Calculated properties

With r²SCAN+rVV10, we obtain for elpasolite YNaCs2Cl6 a formation energy of -2.54 eV per atom. Experimentally, it has a formation enthalpy of -2400 kJ/mol (ideal cryolite (elpasolite), cubic, single crystal, 298 K, solution calorimetry with thermochemical cycle).
Calculations on Cs3BiSe3 (P213) with r²SCAN yield a formation energy of -1.15 eV per atom.
With r²SCAN+rVV10, we obtain for WTaAgO6 (R3) a formation energy of -2.27 eV per atom.
Calculations on RbAlTi3O8 (Cm) with r²SCAN yield a formation energy of -3.19 eV per atom.
Calculations on TiBa4As4 (P-43n) with r²SCAN+rVV10 yield a formation energy of -1.36 eV per atom.
Calculations on In4GeSe4 (Pa-3) with HSE06 yield a formation energy of -0.55 eV per atom.
Calculations on Al2GeTe (I-42d) with r²SCAN yield a formation energy of -0.27 eV per atom.
Calculations on NiY2Dy (Pnma) with r²SCAN yield a formation energy of -0.22 eV per atom.
With r²SCAN, we obtain for Cd16Be7RhO24 (P1) a formation energy of -1.60 eV per atom.
Calculations on In2Sc3Te6 (C2/m) with r²SCAN yield a formation energy of -1.07 eV per atom.
With r²SCAN, we obtain for Sn4CaTe5 (I4/m) a formation energy of -0.58 eV per atom.
Calculations on NbCoGe (Pnma) with r²SCAN yield a formation energy of -0.42 eV per atom.
Calculations on Pt5Co (Cmmm) with r²SCAN yield a formation energy of -0.11 eV per atom.
Calculations on PtBa (R-3m) with r²SCAN+rVV10 yield a formation energy of -0.70 eV per atom.
With r²SCAN, we obtain for BaB2Se6 (C2/m) a formation energy of -0.59 eV per atom.
Calculations on Rh2GaAl (Fm-3m) with r²SCAN yield a formation energy of -0.94 eV per atom.
With r²SCAN+rVV10, we obtain for IrIn7Ag8Te8Se8 (C2) a formation energy of -0.31 eV per atom.
Calculations on 2H-FeAgO2 (P6_3/mmc) with r²SCAN+U yield a formation energy of -1.17 eV per atom.
Calculations on In2Ba3 (C2/c) with r²SCAN+rVV10 yield a formation energy of -0.51 eV per atom.
With r²SCAN, we obtain for NiZr2Ge2 (C2/m) a formation energy of -0.84 eV per atom.
With r²SCAN, we obtain for gamma-Ca2SiO4 (Pnma) a formation energy of -3.33 eV per atom. As measured, it has a formation enthalpy of -539 kcal/mol (γ, single crystal, 298 K).
With r²SCAN, we obtain for SnSb3 (R-3m) a formation energy of 0.01 eV per atom.
Calculations on monazite-type CaSO4 with r²SCAN yield a formation energy of -2.38 eV per atom. Experiment gives CaSO4 (Cmcm) a formation enthalpy of -1432.7 kJ/mol (298 K).
With r²SCAN+rVV10, we obtain for Au2Ni4Si7 (C2/m) a formation energy of -0.34 eV per atom.
Calculations on Co2YSi2 (I4/mmm) with r²SCAN yield a formation energy of -0.76 eV per atom.
With r²SCAN, we obtain for Rb2Se2 (P-62m) a formation energy of -1.11 eV per atom.
With r²SCAN, we obtain for W5Y36TeO72 (P-1) a formation energy of -3.59 eV per atom.
Calculations on CdAg5Li6 (C2/m) with r²SCAN yield a formation energy of -0.17 eV per atom.
Calculations on PtNi3Si4 (Pm) with r²SCAN yield a formation energy of -0.52 eV per atom.
Calculations on YCd3 (Cmcm) with PBEsol yield a formation energy of -0.33 eV per atom.
Calculations on CrInMgS4 (Imma) with r²SCAN yield a formation energy of -1.12 eV per atom.
With HSEsol, we obtain for FeAg24Sb7O32 (P1) a formation energy of -0.64 eV per atom.